Calculated properties

We ran SevenNet-l3i5 (machine-learned potential) on Co4NNi4 (Pmm2, no. 25) ((2+2) SL) and found that its polycrystalline shear modulus in the Voigt-Reuss-Hill approximation is 73.82 GPa, its VRH-averaged elastic modulus E is 202.2 GPa, its Poisson's ratio (Hill) is 0.369, its longitudinal wave speed c_L in a polycrystal is 6.433 km/s, its transverse wave speed c_T in a polycrystalline solid is 2.929 km/s and its Debye temperature from elastic wave velocities is 450.5 K. We ran r2SCAN on AsLi2PS2Se2 (Pm, no. 6) ((1+1) SL) and found that its mean atomic volume is 20.1 Å^3/atom. When Cu6LiPd (P4/mmm, no. 123) ((1+1) SL) is calculated with LDA (remark: doubtful: it includes the strain energy of another functional's geometry), the heat of formation is -0.06 eV per atom. We ran r2SCAN on LaNNiSn (P4/nmm, no. 129) and found that its heat of formation is -0.75 eV per atom. When D022 Al3Nb is calculated with PBEsol, the density of states N(E) averaged over approximately E_F ± 0.4 eV is 0.177 states/eV per atom. We ran HSE12s on a two-dimensional crystal of CaClSTl (remark: doubtful) and found that its E_vac − E_CBM is 4.08 eV. We ran PET-OMat-S (machine-learned potential) on CoLaSi3 (I4mm, no. 107) and found that its mean atomic volume is 16.9 Å^3/atom. We ran SCAN+rVV10 on SSeTa (R3m, no. 160) ((1+1) SL) and found that its mean atomic volume is 20.7 Å^3/atom. When a two-dimensional crystal of STeW is calculated with HSE06@PBE (remark: doubtful), the E_vac − E_CBM is 2.72 eV. We ran MACE-MPA-0+D3(BJ) (machine-learned potential) on BaSe2Sr2Te (Cc, no. 9) and found that its Debye temperature from elastic wave velocities is 228.4 K. We ran r²SCAN+rVV10 on Ga2NiPt2Ti (Amm2, no. 38) (remark: doubtful: it includes the strain energy of another functional's geometry) and found that its heat of formation is -0.60 eV per atom. We ran HSE06@PBE on HfO6Pb2Zr (Amm2, no. 38) ((2+2) SL) (remark: doubtful: differences from other cells or methods may come from unequal k-meshes, smearings or other settings) and found that its calculated band-gap energy is 3.67 eV. We ran r2SCAN on Si2WZr2 (P4/mbm, no. 127) and found that its lattice parameter a is 6.698 Å, its lattice parameter c is 3.796 Å, its ρ is 8.238 g/cm³, its average nearest-neighbor distance ⟨d_NN⟩ is 2.562 Å and its mean Si–neighbor distance (9 nearest neighbors) is 2.689 Å. We ran HSE06 on ordered Cr2As0.5P0.5 (P4/nmm, no. 129) ((2+2) SL) (remark: not the ground state; doubtful: it includes the strain energy of another functional's geometry) and found that its heat of formation is 0.14 eV per atom. We ran r2SCAN on ordered Ta3Al0.5Ga0.5 (C2/m, no. 12) ((2+2) SL) and found that its density of states N(E) averaged over approximately E_F ± 0.4 eV is 0.514 states/eV per atom. We ran QSGW on Se2Si (Ibam, no. 72) and found that its calculated band-gap energy is 4.01 eV. Experiment gives Se2Si (phase not stated) a band gap of 2.4 eV. When SSeSr4Te2 (Pmm2, no. 25) is calculated with PET-OMat-S (machine-learned potential), the heat of formation is -1.90 eV per atom. We ran r²SCAN+D3(BJ)-ATM+SOC on A15 SiW3 and found that its density of states N(E) averaged over approximately E_F ± 0.4 eV is 0.417 states/eV per atom. When MnPd2Ge (Cmcm) is calculated with MACE-MPA-0 (machine-learned potential), the mean atomic volume is 15.3 Å^3/atom. We ran r2SCAN on CTi2 (P-3m1, no. 164) and found that its heat of formation is -0.75 eV per atom. We ran r2SCAN on InNb6Tl (Pm-3, no. 200) ((1+1) SL) and found that its ρ is 9.693 g/cm³, its average nearest-neighbor distance ⟨d_NN⟩ is 2.730 Å, its lattice parameter a is 5.315 Å, its mean In–neighbor distance (12 nearest neighbors) is 2.970 Å and its mean Tl–neighbor distance (12 nearest neighbors) is 2.973 Å. We ran PET-MAD-S 1.6 (machine-learned potential) on S3Se3Ta2Te2 (C2, no. 5) ((2+2) SL) and found that its bulk modulus B_0 is 31 GPa. We ran HSE06+D3 on C2CuN3 (Cmcm, no. 63) and found that its unit-cell edge length b is 6.272 Å, its lattice parameter c is 15.66 Å, its ρ is 2.427 g/cm³, its average nearest-neighbor distance ⟨d_NN⟩ is 1.290 Å and its mean Cu–neighbor distance (2 nearest neighbors) is 1.809 Å. In experiments on C2CuN3 (Cmcm), a = 3.563, b = 6.111, c = 15.259 Å (293 K, powder X-ray diffraction, on the paper's own axes). When Al2GaInP2Sb2 (P1, no. 1) is calculated with PET-OMat-S (machine-learned potential), the heat of formation is -0.27 eV per atom. When Cr2P (Fm-3m) is calculated with PET-OMat-S (machine-learned potential), the mean atomic volume is 13.9 Å^3/atom. Experiment gives Cr2P (Imm2) a volume of 12.10 Å³/atom (diffraction). When CoPb2 (I4/mcm, no. 140) is calculated with HSE06 (remark: doubtful: it includes the strain energy of another functional's geometry), the heat of formation is 0.52 eV per atom. We ran r2SCAN on CCuNSe (P6_3mc, no. 186) (remark: doubtful) and found that its m_e* is 0.54 m₀. We ran r2SCAN on BaGe2 (P-3m1, no. 164) and found that its heat of formation is -0.61 eV per atom. We ran EAM (force field) on Mo6AlPt (P-4m2) (2 + 2 superlattice) and found that its polycrystalline shear modulus in the Voigt-Reuss-Hill approximation is 103.4 GPa, its VRH-averaged elastic modulus E is 270.0 GPa, its Poisson's ratio (Hill) is 0.306, its longitudinal wave speed c_L in a polycrystal is 6.017 km/s, its transverse wave speed c_T in a polycrystalline solid is 3.184 km/s and its Debye temperature from elastic wave velocities is 418.4 K. When Fe3NiPd4 (I4/mmm, no. 139) is calculated with HSE06 (remark: doubtful: it includes the strain energy of another functional's geometry), the heat of formation is -0.32 eV per atom. When MgNb2C (R-3m) is calculated with PBEsol+DMFT, the max. long-lived d moment (PM state) is 0.072 Bohr magnetons, the maximum short-time (τ = 0) d-shell moment is 1.718 Bohr magnetons and the quasiparticle mass renormalisation is 1.081. We ran r2SCAN on CuGa2HfNi3Ti (P3m1, no. 156) ((2+2) SL) and found that its ρ is 9.137 g/cm³, its average nearest-neighbor distance ⟨d_NN⟩ is 2.457 Å, its lattice parameter a is 4.040 Å, its lattice parameter c is 15.57 Å, its mean Hf–neighbor distance (14 nearest neighbors) is 2.857 Å and its mean Ti–neighbor distance (14 nearest neighbors) is 2.776 Å.